Relaxed structures from a DFT study of Au on B's site in BP (F-43m)

They can include metastable forms and reference structures, such as a clean host or a free molecule. Learned potentials proposed many of the starting structures, and made any amorphous part.

A periodic cell (AuB26P27), relaxed in r2SCAN with forces of up to 0.12 eV/Å left:
54
Lattice="-6.8043 0 6.8043 0 6.8043 6.8043 -6.8043 6.8043 0" pbc="T T T"
B -4.536 2.266 2.274
B -6.789 4.523 2.303
B -2.268 4.541 2.274
B -9.077 6.817 2.299
B -4.529 6.794 2.302
B -6.819 9.089 2.305
P -3.401 3.403 3.407
P -5.669 5.67 3.428
P -7.939 7.941 3.428
B -9.074 4.536 4.544
B -4.534 9.075 4.544
B -4.53 4.532 4.561
B -6.804 6.806 4.56
B -9.077 9.078 4.562
P -5.686 3.399 5.67
P -7.942 5.669 5.675
P -3.394 5.686 5.671
P -10.214 7.924 5.672
P -5.665 7.942 5.676
P -7.921 10.212 5.67
B -9.1 2.304 6.799
B -4.56 2.252 6.797
B -6.809 4.537 6.816
B -2.245 4.555 6.797
B -9.077 6.8 6.816
B -4.531 6.81 6.816
B -6.8 9.074 6.816
P -7.943 3.398 7.935
P -10.219 5.667 7.933
P -5.672 5.675 7.936
P -7.937 7.935 7.936
P -3.39 7.945 7.933
P -5.664 10.212 7.933
P -10.207 10.207 7.952
P -12.4 8.03 8.128
P -8.01 12.387 8.123
B -4.542 4.542 9.076
B -6.804 6.805 9.079
B -9.067 9.069 9.076
P -7.937 5.671 10.206
P -10.21 7.935 10.202
P -5.671 7.939 10.205
P -12.481 10.2 10.201
P -7.932 10.215 10.2
P -10.2 12.48 10.2
B -9.109 6.816 11.299
B -6.816 9.115 11.296
B -13.596 11.301 11.297
B -11.303 13.599 11.298
P -8.136 8.153 12.298
P -12.274 12.259 12.296
P -10.205 10.206 12.487
Au -6.797 6.809 13.464
B -11.31 11.306 13.604

A periodic cell (AuB26P27, atomic moments summing to 1.3 μB), relaxed in r2SCAN with forces of up to 0.17 eV/Å left:
54
Lattice="-6.8043 0 6.8043 0 6.8043 6.8043 -6.8043 6.8043 0" pbc="T T T"
B -2.317 2.321 0.021
B -4.487 4.486 0.021
B -2.278 0.007 2.283
B -4.543 2.26 2.29
B -0.005 2.284 2.284
B -6.798 4.523 2.283
B -2.26 4.546 2.29
B -4.525 6.799 2.283
P -3.402 3.403 3.406
P -5.674 5.675 3.399
P -7.933 7.936 3.398
B -6.823 2.309 4.524
B -9.069 4.54 4.544
B -4.539 4.541 4.543
B -11.304 6.788 4.523
B -6.804 6.805 4.543
B -2.303 6.822 4.523
B -9.068 9.069 4.543
B -4.539 9.071 4.544
B -6.785 11.301 4.523
P -5.679 3.413 5.668
P -7.937 5.674 5.67
P -3.407 5.68 5.669
P -10.2 7.931 5.669
P -5.671 7.937 5.67
P -7.928 10.198 5.668
B -4.515 2.294 6.793
B -6.805 4.545 6.816
B -2.287 4.513 6.793
B -9.068 6.804 6.816
B -4.54 6.807 6.816
B -6.802 9.066 6.816
P -7.94 3.412 7.939
P -10.201 5.668 7.939
P -5.672 5.675 7.945
P -7.936 7.936 7.944
P -3.407 7.942 7.939
P -10.206 10.208 7.929
P -5.667 10.199 7.939
P -12.353 8.069 8.072
P -8.058 12.346 8.071
B -6.804 6.805 9.091
B -9.072 9.074 9.077
B -11.34 11.342 9.078
P -7.928 5.678 10.228
P -10.214 7.934 10.198
P -5.679 7.933 10.228
P -12.479 10.198 10.197
P -7.932 10.217 10.197
P -10.198 12.481 10.199
P -8.16 8.173 12.337
P -12.251 12.242 12.337
P -10.206 10.207 12.477
Au -6.803 6.806 13.451

A periodic cell (AuB26P27, charge +2), relaxed in r2SCAN with forces of up to 0.14 eV/Å left:
54
Lattice="-6.8043 0 6.8043 0 6.8043 6.8043 -6.8043 6.8043 0" pbc="T T T"
B -2.339 2.338 0.046
B -4.464 4.464 0.046
B -2.272 0.023 2.256
B -4.546 2.257 2.305
B -6.785 4.529 2.257
B -2.257 4.546 2.305
B -4.531 6.782 2.255
P -3.401 3.402 3.41
P -5.678 5.678 3.396
P -7.929 7.931 3.396
B -6.818 2.309 4.525
B -9.065 4.541 4.538
B -4.543 4.543 4.531
B -11.307 6.801 4.529
B -6.803 6.804 4.533
B -2.3 6.806 4.529
B -9.063 9.066 4.53
B -4.542 9.066 4.537
B -6.789 11.298 4.525
P -5.687 3.429 5.662
P -7.934 5.676 5.664
P -3.426 5.684 5.665
P -10.18 7.923 5.664
P -5.674 7.932 5.664
P -7.92 10.18 5.663
B -4.519 2.287 6.747
B -2.283 4.517 6.748
B -6.81 4.55 6.812
B -9.06 6.798 6.812
B -4.547 6.809 6.812
B -6.798 9.057 6.812
P -7.945 3.43 7.94
P -10.178 5.661 7.941
P -5.678 5.68 7.94
P -7.929 7.928 7.94
P -3.43 7.946 7.941
P -10.205 10.206 7.949
P -5.662 10.177 7.94
P -12.342 8.074 8.058
P -8.073 12.335 8.057
B -6.82 2.275 9.059
B -4.541 4.539 9.064
B -6.804 6.804 9.09
B -9.066 9.069 9.064
P -7.92 5.681 10.231
P -5.688 7.926 10.231
P -10.212 7.953 10.195
P -12.463 10.191 10.189
P -7.948 10.221 10.189
P -10.199 12.459 10.195
P -8.196 8.209 12.367
P -12.215 12.201 12.365
P -10.206 10.205 12.463
Au -6.803 6.802 13.398

A periodic cell (AuB26P27, charge +2, atomic moments summing to 1.2 μB), relaxed in r2SCAN:
54
Lattice="-6.8043 0 6.8043 0 6.8043 6.8043 -6.8043 6.8043 0" pbc="T T T"
B -2.289 0.026 2.292
B -4.531 2.269 2.264
B -0.023 2.296 2.294
B -6.78 4.507 2.294
B -2.272 4.534 2.264
B -4.514 6.777 2.292
P -3.401 3.401 3.397
P -5.675 5.672 3.417
P -7.933 7.936 3.417
B -4.517 0.019 4.504
B -6.783 2.291 4.504
B -2.271 2.268 4.538
B -9.072 4.533 4.542
B -4.532 4.535 4.538
B -0.02 4.512 4.504
B -6.804 6.804 4.544
B -2.286 6.785 4.504
B -4.535 9.074 4.542
P -5.679 3.415 5.664
P -7.938 5.671 5.666
P -3.412 5.68 5.665
P -10.195 7.927 5.665
P -5.669 7.936 5.666
P -7.928 10.192 5.664
B -9.094 2.296 6.804
B -4.529 2.276 6.767
B -6.806 4.542 6.803
B -2.273 4.527 6.767
B -9.071 6.799 6.804
B -4.537 6.809 6.804
B -6.802 9.065 6.803
B -4.513 11.311 6.804
P -7.938 3.412 7.923
P -10.202 5.667 7.922
P -5.673 5.677 7.926
P -7.934 7.931 7.926
P -3.405 7.94 7.922
P -5.669 10.195 7.923
P -10.206 10.206 7.961
P -12.325 8.097 8.13
P -8.086 12.314 8.13
B -4.546 4.546 9.069
B -6.804 6.804 9.064
B -9.061 9.061 9.069
P -7.935 5.671 10.184
P -10.202 7.948 10.206
P -5.672 7.936 10.184
P -12.466 10.211 10.207
P -7.945 10.2 10.207
P -10.209 12.464 10.206
P -8.124 8.136 12.292
P -12.287 12.275 12.292
P -10.206 10.206 12.477
Au -6.803 6.804 13.571

A periodic cell (AuB26P27, charge -2), relaxed in r2SCAN with forces of up to 0.22 eV/Å left:
54
Lattice="-6.8043 0 6.8043 0 6.8043 6.8043 -6.8043 6.8043 0" pbc="T T T"
P -3.393 3.395 3.388
P -5.665 5.666 3.383
P -7.927 7.93 3.381
B -9.066 4.529 4.537
B -4.528 4.533 4.535
B -6.797 6.799 4.534
B -9.062 9.061 4.537
P -5.663 3.391 5.659
P -7.931 5.663 5.663
P -3.382 5.665 5.66
P -10.212 7.93 5.66
P -5.66 7.932 5.662
P -7.929 10.207 5.659
B -6.796 4.529 6.805
B -9.068 6.799 6.803
B -4.523 6.798 6.804
B -11.306 9.1 6.824
B -6.798 9.066 6.804
B -9.092 11.299 6.824
P -7.927 3.381 7.926
P -10.216 5.668 7.925
P -5.66 5.663 7.932
P -7.933 7.933 7.935
P -3.375 7.929 7.926
P -10.199 10.2 7.903
P -5.666 10.213 7.926
P -12.347 8.06 8.071
P -8.05 12.336 8.072
B -9.057 4.539 9.064
B -11.316 6.814 9.096
B -6.795 6.798 9.075
B -13.585 9.086 9.092
B -9.067 9.068 9.076
B -4.535 9.058 9.064
B -11.331 11.334 9.075
B -6.81 11.313 9.094
B -9.08 13.586 9.094
P -7.928 5.666 10.212
P -10.201 7.91 10.197
P -5.665 7.931 10.212
P -12.488 10.199 10.196
P -7.909 10.202 10.197
P -10.195 12.492 10.197
B -9.094 6.832 11.312
B -11.332 9.068 11.341
B -6.825 9.101 11.316
B -13.572 11.3 11.315
B -11.304 13.569 11.311
P -8.087 8.101 12.32
P -12.308 12.298 12.319
P -10.199 10.2 12.483
Au -6.798 6.797 13.535
B -9.083 9.09 13.584
B -11.313 11.311 13.587

A periodic cell (AuB26P27, charge -1, atomic moments summing to 0.7 μB), relaxed in r2SCAN with forces of up to 0.28 eV/Å left:
54
Lattice="-6.8043 0 6.8043 0 6.8043 6.8043 -6.8043 6.8043 0" pbc="T T T"
B -6.809 4.519 2.3
B -9.086 6.8 2.299
B -4.526 6.81 2.299
B -6.804 9.09 2.3
P -3.402 3.402 3.399
P -5.672 5.67 3.405
P -7.94 7.938 3.405
B -9.075 4.536 4.543
B -4.534 4.537 4.55
B -6.806 6.804 4.547
B -4.537 9.074 4.544
B -9.076 9.072 4.551
P -5.68 3.399 5.667
P -7.942 5.669 5.671
P -3.395 5.679 5.67
P -10.217 7.929 5.669
P -5.67 7.939 5.67
P -7.932 10.211 5.668
B -6.808 4.536 6.813
B -9.076 6.803 6.814
B -4.535 6.806 6.813
B -11.339 9.081 6.814
B -6.804 9.073 6.813
B -9.079 11.33 6.815
P -7.941 3.393 7.933
P -10.224 5.67 7.93
P -5.67 5.669 7.938
P -7.94 7.939 7.939
P -3.388 7.938 7.931
P -10.209 10.206 7.93
P -5.672 10.217 7.933
P -12.384 8.043 8.096
P -8.033 12.369 8.096
B -9.071 4.544 9.073
B -6.806 6.804 9.079
B -9.073 9.072 9.081
B -4.541 9.067 9.073
B -11.343 11.342 9.081
P -7.938 5.672 10.211
P -10.214 7.924 10.201
P -5.674 7.937 10.21
P -12.492 10.201 10.201
P -7.923 10.211 10.203
P -10.203 12.492 10.202
B -9.109 6.827 11.307
B -6.826 9.11 11.311
B -13.59 11.303 11.309
B -11.309 13.586 11.308
P -8.118 8.127 12.31
P -12.3 12.286 12.311
P -10.208 10.207 12.489
Au -6.812 6.801 13.492
B -9.098 9.102 13.595
B -11.319 11.312 13.595

A periodic cell (AuB26P27, charge +1, atomic moments summing to 0.6 μB), relaxed in r2SCAN with forces of up to 0.16 eV/Å left:
54
Lattice="-6.8043 0 6.8043 0 6.8043 6.8043 -6.8043 6.8043 0" pbc="T T T"
B -2.318 2.322 0.023
B -4.485 4.484 0.023
B -2.273 0.018 2.281
B -4.54 2.263 2.29
B -0.016 2.28 2.283
B -6.787 4.527 2.283
B -2.263 4.544 2.29
B -4.529 6.788 2.281
P -3.401 3.403 3.411
P -5.673 5.675 3.416
P -7.934 7.936 3.416
B -6.815 2.311 4.511
B -9.07 4.539 4.544
B -4.536 4.538 4.548
B -11.304 6.801 4.514
B -6.804 6.806 4.549
B -2.303 6.81 4.514
B -9.071 9.073 4.548
B -4.538 9.072 4.544
B -6.792 11.3 4.511
P -5.686 3.415 5.67
P -7.938 5.673 5.672
P -3.41 5.686 5.671
P -10.197 7.925 5.671
P -5.669 7.938 5.672
P -7.921 10.196 5.67
B -4.539 2.27 6.775
B -6.808 4.545 6.816
B -2.264 4.537 6.775
B -9.068 6.8 6.817
B -4.54 6.81 6.817
B -6.799 9.066 6.816
P -7.943 3.415 7.939
P -10.198 5.665 7.939
P -5.674 5.678 7.941
P -7.933 7.933 7.941
P -3.409 7.945 7.939
P -5.664 10.196 7.939
P -10.206 10.208 7.953
P -12.368 8.055 8.095
P -8.044 12.36 8.094
B -4.541 4.541 9.073
B -6.804 6.806 9.087
B -9.066 9.07 9.073
P -7.928 5.677 10.22
P -10.211 7.943 10.202
P -5.679 7.934 10.22
P -12.473 10.197 10.198
P -7.939 10.218 10.198
P -10.2 12.471 10.202
P -8.169 8.185 12.33
P -12.242 12.23 12.33
P -10.206 10.207 12.48
Au -6.803 6.806 13.431

A periodic cell (AuB63P64), relaxed in r2SCAN with forces of up to 0.14 eV/Å left:
128
Lattice="-9.0723 0 9.0723 0 9.0723 9.0723 -9.0723 9.0723 0" pbc="T T T"
B -4.543 4.539 0.006
B -9.059 6.754 2.305
B -4.542 6.805 2.267
B -11.313 9.08 2.253
B -6.758 9.087 2.329
P -3.399 3.399 3.399
P -5.671 5.668 3.403
P -7.93 7.941 3.41
P -10.189 10.213 3.404
B -4.534 0.01 4.537
B -9.067 4.544 4.528
B -4.537 4.529 4.538
B -0.006 4.538 4.545
B -11.334 6.802 4.54
B -6.802 6.802 4.542
B -2.271 6.804 4.534
B -9.068 9.069 4.542
B -11.34 11.332 4.535
B -6.802 11.342 4.543
P -5.676 3.398 5.674
P -7.937 5.674 5.673
P -3.403 5.669 5.669
P -10.204 7.941 5.673
P -5.666 7.943 5.672
P -12.475 10.207 5.676
P -7.935 10.206 5.673
P -10.207 12.467 5.67
B -11.343 4.547 6.801
B -6.806 4.537 6.809
B -13.611 6.802 6.812
B -9.071 6.804 6.808
B -4.531 6.804 6.807
B -11.342 9.069 6.809
B -6.802 9.07 6.806
B -13.621 11.33 6.811
B -9.073 11.332 6.806
B -11.348 13.591 6.801
B -6.805 13.601 6.804
B -9.078 15.811 6.754
P -7.944 3.407 7.94
P -10.208 5.676 7.939
P -5.668 5.674 7.939
P -12.478 7.939 7.942
P -7.937 7.941 7.939
P -3.393 7.947 7.932
P -10.207 10.204 7.94
P -5.668 10.207 7.936
P -12.481 12.467 7.941
P -7.935 12.464 7.937
P -10.208 14.713 7.931
P -14.758 10.204 7.958
Au -9.05 0.107 9.055
B -6.765 2.324 9.091
B -9.074 4.542 9.075
B -4.527 4.543 9.069
B -11.342 6.805 9.075
B -6.803 6.804 9.073
B -13.615 9.067 9.078
B -9.073 9.069 9.074
B -4.532 9.069 9.069
B -11.345 11.332 9.074
B -6.802 11.332 9.074
B -9.072 13.588 9.073
B -11.353 15.839 9.065
B -6.78 15.823 9.074
P -10.205 3.407 10.205
P -12.476 5.675 10.208
P -7.938 5.676 10.207
P -14.755 7.943 10.209
P -10.208 7.94 10.207
P -5.668 7.941 10.203
P -12.479 10.205 10.21
P -7.938 10.204 10.206
P -3.389 10.209 10.187
P -14.719 12.507 10.209
P -10.209 12.465 10.208
P -5.666 12.465 10.206
P -12.487 14.723 10.206
P -7.933 14.711 10.21
P -10.283 16.818 10.316
P -16.834 10.389 10.429
B -11.34 4.537 11.338
B -6.802 4.548 11.347
B -9.075 6.805 11.341
B -4.532 6.805 11.335
B -11.343 9.07 11.342
B -6.804 9.069 11.341
B -13.609 11.341 11.345
B -9.072 11.333 11.343
B -4.526 11.329 11.338
B -11.338 13.603 11.342
B -6.799 13.591 11.347
B -18.128 11.414 11.406
P -10.209 5.673 12.474
P -12.48 7.943 12.475
P -7.94 7.939 12.473
P -14.717 10.202 12.505
P -10.212 10.207 12.474
P -5.671 10.207 12.471
P -17.013 12.513 12.51
P -12.476 12.474 12.474
P -7.939 12.468 12.477
P -14.739 14.748 12.474
P -10.202 14.72 12.495
P -12.472 17.001 12.478
B -6.81 6.8 13.607
B -13.609 9.081 13.61
B -9.077 9.068 13.607
B -11.343 11.344 13.606
B -6.808 11.33 13.614
B -13.609 13.61 13.611
P -10.213 7.94 14.74
P -12.501 10.203 14.713
P -7.958 10.21 14.746
P -14.743 12.472 14.745
P -10.206 12.514 14.71
P -17.016 14.711 14.716
P -12.477 14.748 14.744
P -14.744 17 14.74
B -11.39 9.09 15.82
B -9.09 11.408 15.818
B -6.826 9.074 15.887
B -13.608 11.341 15.875
P -10.398 10.391 16.804
P -16.925 16.786 16.891
P -12.5 12.508 17.011
P -14.725 14.716 17.015
B -11.386 11.399 18.124

A periodic cell (AuB63P64, charge +2), relaxed in r2SCAN with forces of up to 0.24 eV/Å left:
128
Lattice="-9.0723 0 9.0723 0 9.0723 9.0723 -9.0723 9.0723 0" pbc="T T T"
B -4.543 4.542 0.009
B -2.293 0.03 2.294
B -6.803 4.537 2.269
B -2.263 4.516 2.263
B -9.06 6.799 2.292
B -4.523 6.789 2.272
B -9.063 11.354 2.311
B -6.704 9.051 2.368
P -3.401 3.394 3.399
P -5.667 5.665 3.404
P -7.926 7.936 3.434
P -10.198 10.205 3.426
B -4.537 0.026 4.535
B -9.066 4.543 4.527
B -4.536 4.527 4.536
B -0.01 4.541 4.542
B -11.336 6.81 4.543
B -6.798 6.789 4.55
B -2.272 6.789 4.523
B -4.536 9.062 4.535
B -11.339 11.342 4.543
B -9.066 9.068 4.552
B -6.799 11.337 4.55
P -5.672 3.395 5.67
P -7.94 5.661 5.677
P -3.405 5.666 5.667
P -10.202 7.937 5.682
P -5.672 7.937 5.672
P -12.469 10.209 5.676
P -7.936 10.208 5.681
P -10.205 12.477 5.674
B -2.368 9.056 6.702
B -6.78 0.028 6.777
B -6.809 4.517 6.809
B -2.268 4.538 6.803
B -13.602 6.81 6.806
B -9.069 6.796 6.808
B -4.546 6.79 6.8
B -11.337 9.071 6.808
B -6.806 9.065 6.807
B -13.603 11.341 6.805
B -9.073 11.342 6.808
B -4.55 11.338 6.798
B -6.809 13.613 6.809
P -7.952 3.382 7.945
P -10.205 5.665 7.939
P -5.68 5.663 7.937
P -12.464 7.937 7.942
P -7.941 7.935 7.94
P -3.428 7.94 7.925
P -14.722 10.204 7.946
P -10.204 10.207 7.941
P -5.681 10.207 7.935
P -12.47 12.475 7.939
P -7.94 12.474 7.94
P -10.204 14.74 7.941
Au -9.083 0.165 9.057
B -9.073 4.524 9.071
B -4.53 4.541 9.058
B -15.854 6.8 9.084
B -11.336 6.795 9.074
B -6.808 6.797 9.071
B -2.284 6.805 9.057
B -13.594 9.067 9.078
B -9.072 9.069 9.072
B -4.549 9.068 9.066
B -11.337 11.341 9.072
B -6.806 11.341 9.073
B -15.838 11.35 9.079
B -2.317 11.363 9.056
B -9.072 13.61 9.072
P -10.197 3.381 10.192
P -12.467 5.661 10.205
P -7.941 5.664 10.202
P -14.713 7.936 10.217
P -10.204 7.934 10.202
P -5.68 7.938 10.2
P -12.465 10.207 10.207
P -7.941 10.207 10.202
P -3.423 10.208 10.194
P -14.713 12.494 10.224
P -10.206 12.474 10.204
P -5.675 12.477 10.203
P -12.493 14.731 10.218
P -7.941 14.738 10.203
P -10.346 16.875 10.36
P -16.762 10.302 10.461
B -6.803 4.539 11.342
B -9.074 6.795 11.335
B -4.543 6.811 11.337
B -11.338 9.065 11.336
B -6.808 9.072 11.335
B -13.595 11.337 11.346
B -9.072 11.341 11.336
B -4.542 11.342 11.338
B -11.335 13.614 11.336
P -10.206 5.661 12.464
P -12.473 7.937 12.471
P -7.943 7.937 12.461
P -14.69 10.207 12.527
P -10.209 10.208 12.461
P -5.677 10.21 12.466
P -16.994 12.496 12.506
P -12.472 12.482 12.472
P -7.942 12.477 12.469
P -14.743 14.744 12.473
P -10.213 14.731 12.492
P -12.496 16.997 12.496
B -6.807 6.81 13.599
B -9.078 9.068 13.592
B -11.345 11.338 13.593
B -6.805 11.342 13.601
B -13.609 13.615 13.607
P -10.219 7.939 14.712
P -12.526 10.208 14.689
P -7.949 10.207 14.717
P -14.743 12.482 14.743
P -10.22 12.5 14.706
P -16.999 14.731 14.723
P -12.474 14.744 14.741
P -14.721 16.996 14.719
B -9.088 11.366 15.822
B -9.088 6.803 15.856
B -11.343 13.613 15.872
P -10.456 10.321 16.753
P -16.86 16.872 16.866
P -12.507 12.498 16.993
P -14.723 14.73 17

A periodic cell (AuB63P64, charge -1, atomic moments summing to 0.6 μB), relaxed in r2SCAN:
128
Lattice="-9.0723 0 9.0723 0 9.0723 9.0723 -9.0723 9.0723 0" pbc="T T T"
P -3.4 3.401 3.4
P -5.672 5.672 3.401
P -7.936 7.943 3.4
P -10.197 10.21 3.399
B -4.533 0.001 4.534
B -4.537 4.532 4.537
B -11.337 6.802 4.536
B -6.806 6.805 4.537
B -9.071 9.07 4.538
B -11.338 11.334 4.535
B -6.802 11.34 4.538
B -9.07 13.608 4.54
P -5.674 3.4 5.673
P -7.939 5.672 5.669
P -3.402 5.671 5.67
P -10.206 7.939 5.67
P -5.668 7.944 5.668
P -12.475 10.207 5.672
P -7.937 10.208 5.67
P -10.205 12.474 5.668
B -11.343 4.541 6.801
B -6.809 4.534 6.809
B -9.072 6.803 6.805
B -4.536 6.805 6.806
B -11.341 9.069 6.806
B -6.804 9.071 6.804
B -13.615 11.332 6.81
B -9.072 11.336 6.804
B -4.538 11.341 6.801
B -11.342 13.599 6.804
B -6.803 13.602 6.802
B -9.066 15.819 6.759
P -7.943 3.4 7.941
P -10.208 5.672 7.937
P -5.669 5.671 7.938
P -12.476 7.938 7.939
P -7.937 7.939 7.937
P -3.398 7.945 7.934
P -14.753 10.204 7.948
P -10.207 10.206 7.938
P -5.67 10.208 7.936
P -12.478 12.473 7.939
P -7.937 12.471 7.936
P -10.206 14.732 7.934
Au -9.053 0.08 9.045
B -9.073 4.537 9.073
B -11.341 6.803 9.073
B -6.804 6.803 9.072
B -13.61 9.069 9.075
B -9.072 9.07 9.073
B -4.536 9.07 9.07
B -11.342 11.335 9.073
B -6.803 11.336 9.072
B -15.834 11.389 9.094
B -13.601 13.612 9.073
B -9.072 13.598 9.072
B -4.54 13.609 9.07
B -11.369 15.837 9.074
B -6.763 15.821 9.065
P -10.206 3.401 10.204
P -12.477 5.672 10.206
P -7.938 5.672 10.207
P -14.751 7.942 10.206
P -10.207 7.939 10.207
P -5.669 7.939 10.205
P -12.477 10.207 10.208
P -7.938 10.207 10.206
P -3.397 10.21 10.195
P -14.718 12.503 10.201
P -10.208 12.472 10.207
P -5.668 12.474 10.205
P -12.49 14.725 10.199
P -7.935 14.732 10.205
P -10.319 16.843 10.325
P -16.834 10.379 10.405
B -11.338 4.536 11.337
B -6.801 4.54 11.344
B -13.61 6.807 11.339
B -9.073 6.803 11.341
B -4.535 6.802 11.337
B -11.341 9.071 11.341
B -6.805 9.069 11.34
B -13.607 11.341 11.343
B -9.073 11.336 11.341
B -4.533 11.334 11.338
B -11.34 13.605 11.341
B -6.804 13.6 11.342
B -15.831 9.086 11.391
B -18.126 11.396 11.395
B -9.073 15.835 11.372
B -11.349 18.138 11.35
P -10.207 5.672 12.476
P -12.478 7.943 12.476
P -7.939 7.938 12.475
P -14.719 10.2 12.499
P -10.209 10.208 12.475
P -5.671 10.207 12.474
P -17.017 12.505 12.501
P -12.474 12.474 12.472
P -7.94 12.474 12.477
P -14.742 14.746 12.472
P -10.2 14.725 12.49
P -12.482 17.013 12.482
B -11.339 6.806 13.609
B -13.609 9.083 13.608
B -9.075 9.069 13.609
B -11.344 11.342 13.606
B -6.81 11.332 13.613
B -13.608 13.607 13.608
B -9.075 13.613 13.602
B -15.877 15.871 13.607
P -10.208 7.942 14.747
P -12.5 10.201 14.716
P -7.95 10.205 14.75
P -14.744 12.473 14.742
P -10.203 12.505 14.715
P -17.018 14.717 14.718
P -12.474 14.746 14.741
P -14.731 17.011 14.729
B -11.391 9.089 15.827
B -9.095 11.39 15.83
B -13.607 15.872 15.878
B -15.863 18.129 15.86
P -10.405 10.385 16.824
P -16.883 16.808 16.878
P -12.501 12.505 17.015
P -14.72 14.718 17.017
B -11.393 11.395 18.123

A periodic cell (AuB63P64, charge +1, atomic moments summing to 0.6 μB), relaxed in r2SCAN:
128
Lattice="-9.0723 0 9.0723 0 9.0723 9.0723 -9.0723 9.0723 0" pbc="T T T"
B -6.777 6.777 0.007
B -2.268 0.02 2.269
B -9.06 6.775 2.297
B -4.528 6.795 2.268
B -6.724 9.067 2.346
P -3.399 3.397 3.396
P -5.667 5.666 3.402
P -7.926 7.938 3.417
P -10.192 10.207 3.409
B -4.536 0.017 4.533
B -4.534 4.527 4.533
B -0.006 4.54 4.54
B -11.334 6.806 4.535
B -6.8 6.794 4.542
B -2.27 6.795 4.527
B -9.067 9.067 4.541
B -11.338 11.336 4.533
B -6.801 11.338 4.541
P -5.672 3.398 5.669
P -7.939 5.665 5.669
P -3.403 5.667 5.666
P -10.203 7.938 5.673
P -5.668 7.939 5.666
P -12.471 10.208 5.67
P -7.936 10.206 5.673
P -10.204 12.472 5.667
B -6.802 0.019 6.798
B -11.344 4.546 6.797
B -6.807 4.527 6.805
B -2.27 4.527 6.798
B -13.605 6.806 6.806
B -9.07 6.799 6.802
B -4.54 6.796 6.8
B -0.011 6.779 6.776
B -11.339 9.07 6.802
B -6.804 9.065 6.802
B -13.609 11.336 6.803
B -9.073 11.336 6.802
B -4.547 11.34 6.796
B -6.807 13.607 6.804
P -7.947 3.394 7.938
P -10.205 5.671 7.936
P -5.673 5.667 7.934
P -12.469 7.939 7.939
P -7.939 7.936 7.937
P -3.413 7.943 7.924
P -14.735 10.207 7.949
P -10.206 10.205 7.937
P -5.676 10.206 7.932
P -12.474 12.472 7.936
P -7.939 12.469 7.936
P -10.206 14.725 7.935
Au -9.087 0.146 9.059
B -9.072 4.532 9.069
B -4.529 4.54 9.061
B -11.339 6.799 9.072
B -6.805 6.799 9.068
B -2.287 6.783 9.059
B -13.602 9.067 9.075
B -9.072 9.068 9.07
B -4.541 9.068 9.064
B -11.34 11.337 9.069
B -6.804 11.337 9.07
B -15.834 11.373 9.08
B -9.071 13.6 9.07
B -4.545 13.615 9.072
P -10.201 3.394 10.194
P -12.473 5.665 10.202
P -7.939 5.669 10.202
P -14.727 7.939 10.215
P -10.206 7.936 10.203
P -5.674 7.938 10.199
P -12.47 10.207 10.206
P -7.939 10.205 10.202
P -3.408 10.209 10.186
P -14.715 12.5 10.213
P -10.207 12.47 10.203
P -5.668 12.473 10.2
P -12.492 14.724 10.207
P -7.936 14.723 10.206
P -10.317 16.84 10.337
P -16.786 10.337 10.435
B -11.336 4.527 11.333
B -6.802 4.542 11.34
B -9.073 6.799 11.335
B -4.539 6.805 11.332
B -11.34 9.067 11.336
B -6.805 9.07 11.335
B -13.601 11.338 11.342
B -9.071 11.337 11.336
B -4.534 11.336 11.335
B -11.337 13.608 11.335
B -6.799 13.598 11.342
B -18.132 11.377 11.384
P -10.206 5.666 12.467
P -12.475 7.94 12.473
P -7.942 7.939 12.465
P -14.701 10.204 12.513
P -10.209 10.207 12.464
P -5.673 10.208 12.467
P -17.003 12.502 12.501
P -12.473 12.477 12.47
P -7.941 12.473 12.472
P -14.743 14.746 12.472
P -10.206 14.723 12.49
P -12.486 16.998 12.482
B -6.81 6.806 13.601
B -13.61 9.072 13.604
B -9.077 9.068 13.598
B -11.344 11.34 13.594
B -6.805 11.336 13.605
B -13.609 13.612 13.604
B -9.069 13.615 13.596
P -10.217 7.943 14.725
P -12.519 10.206 14.694
P -7.954 10.21 14.731
P -14.745 12.477 14.739
P -10.214 12.509 14.703
P -17.007 14.723 14.72
P -12.475 14.746 14.737
P -14.732 16.997 14.727
B -11.423 9.074 15.789
B -9.091 11.391 15.814
P -10.439 10.364 16.765
P -16.886 16.841 16.891
P -12.508 12.507 16.998
P -14.724 14.723 17.005
B -11.394 11.388 18.121
